{"compound": "ThTaC2", "space_group": "Pnma", "system": "(001) surface", "method": "r2SCAN", "work function Φ [eV]": 3.9}
{"compound": "AgMn31N32", "space_group": "I4/mmm", "method": "r2SCAN", "modulus of rigidity [GPa]": 121, "tensile modulus [GPa]": 304}
{"compound": "La2Pd3Cd", "space_group": "Pnma", "method": "r2SCAN", "modulus of rigidity [GPa]": 21, "tensile modulus [GPa]": 59}
{"compound": "CuNiCr2O8", "space_group": "C2/m", "method": "r2SCAN+U+rVV10", "formation energy [eV atom⁻¹]": -1.4}
{"compound": "monoclinic Mn₅Ga₆", "space_group": "C2/m, No. 12", "method": "r2SCAN", "maximum local magnetic moment [μB]": 3.54, "magnetic polarization J [T]": 0.00, "magnitude of the spin polarization at the Fermi level [%]": 0.00}
{"compound": "tetragonal Ce₂Pt₃ZnSi₄", "space_group": "P-4m2, No. 115", "method": "r2SCAN", "formation energy [eV atom⁻¹]": -1.1}
{"compound": "ThNi", "space_group": "Pnma", "method": "r2SCAN", "volume per atom [Å³/atom]": 21, "measured": "volume 21.84 Å³/atom (diffraction)"}
{"compound": "Rb2Ca2(SO4)3", "space_group": "P213", "method": "r2SCAN", "formation energy [eV atom⁻¹]": -2.3}
{"compound": "tetragonal LiCu₅B₁₂O₂₄", "space_group": "I-4, No. 82", "method": "r2SCAN", "mass density [g/cm³]": 3.78, "energy relative to competing phases [meV/atom]": 17, "cohesive energy [eV atom⁻¹]": 6.02, "electronic DOS g(EF) [per eV per atom]": 0.26}
{"compound": "Nd4InSe3", "space_group": "I4/mmm", "method": "r2SCAN", "formation energy [eV atom⁻¹]": -1.8}
{"compound": "orthorhombic CaNi₂Al", "space_group": "Pmma, No. 51", "method": "r2SCAN", "K0 [GPa]": 70}
{"compound": "monoclinic SrCaZn₂As₃(100) surface", "space_group": "C2/m, No. 12", "method": "r2SCAN", "surface energy σ [J/m2]": 0.7}